Simulation summary

## TiLa3O6 in P-1, #2
r2SCAN+U results
magnetic moment per atom: 0.00 μ_B/atom

## CsRb2I2 in P-3m1
rev-vdW-DF2 results
V/N: 61.2 A^3/atom

## MnAlF7 in Imma
r2SCAN results
V/N: 12.4 A^3/atom

## AlMn2O2F3 in Pnma, #62
r2SCAN+U results
highest magnetic moment on any atom: 4.20 μ_B
magnetization: 0.00 T
energy gain of the FM state over the most stable alternative spin configuration: -24 meV per magnetic atom

## dicesium sulfide in P6_3/mmc, #194
r2SCAN+rVV10 results
V/N: 43.9 A^3/atom
measured: Cs2S (Pnma): volume = 39.93 Å³/atom (diffraction)

## Mn2Y2Te5 in C2/m, #12
r2SCAN+rVV10 results
theoretical E_g^dir: 1.12 eV

## InPtTb in P-62m, #189
r2SCAN results
V/N: 21.7 A^3/atom

## Mn5TcCr4H10 in P4/mmm, #123
r2SCAN results
bulk modulus B_0: 154 GPa

## ZrZnBi2O6 in P2_1/c, #14
PET-MAD, harmonic, on a structure that the potential relaxed and DFT didn't results
lowest Γ-point optical phonon frequency from a machine-learned potential (negative if imaginary): 55 cm⁻¹
ω_max(Γ) (MLIP, no LO-TO splitting): 721 cm⁻¹
MLIP-predicted frequency of the softest cell-doubling mode (negative for an unstable mode): 35 cm⁻¹
largest imaginary phonon frequency from a machine-learning potential (given as negative, 0 if none): 0 cm⁻¹
highest phonon frequency from a machine-learned interatomic potential: 726 cm⁻¹
MLIP-predicted mean phonon wavenumber: 271 cm⁻¹

## Ni2YF7 in P2_12_12_1, #19
r2SCAN+U results
mass density: 4.57 g/cc
energy relative to competing phases: 57 meV/atom

## AuTaSbS5 in P-1
r2SCAN+rVV10 results
V/N: 22.5 A^3/atom

## Ru2Cr2O11 in R-3c, #167
r2SCAN+U+rVV10 results
theoretical energy band gap: 0.93 eV